DFT results

When MnGaGe (Cu2Sb type, P4/nmm) is measured, the saturation moment per atom is 0.553 μB. HSE06 hybrid DFT gives MnGaGe in Fmmm a net magnetic moment of 1.26 μB/atom.

WC gives Dy2CuAu in Fm-3m a net magnetic moment of 2.37 μB/atom.

Experiment gives unstrained Co2FeAl (Fm-3m) a saturation moment per atom of 1.317 μB. r2SCAN meta-GGA gives Co2FeAl in Fm-3m (-3% biaxial strain in the (001) plane) a net magnetic moment of 1.25 μB/atom.

DFT (PBEsol) predicts that Cu$_2$MnSiS$_3$Te in Cm (remark: not the ground state) has a net magnetic moment of 0.62 μB/atom.

MS-B86bl predicts that Co2Si in Fm-3m (remark: doubtful) has a net magnetic moment of 0.00 μB/atom.

In experiments on MnCo2Si (Fm-3m), the saturation moment per atom is 1.23 μB (L2_1 Heusler). SCAN predicts that Heusler MnCo$_2$Si in Fm-3m has a net magnetic moment of 1.25 μB/atom.

DFT-LDA gives CrCuTe$_4$ in P2/m (+3% (100) biaxial strain) a net magnetic moment of 0.45 μB/atom.

HSE06 hybrid DFT predicts that BaReF6 in R-3 has a net magnetic moment of 0.38 μB/atom.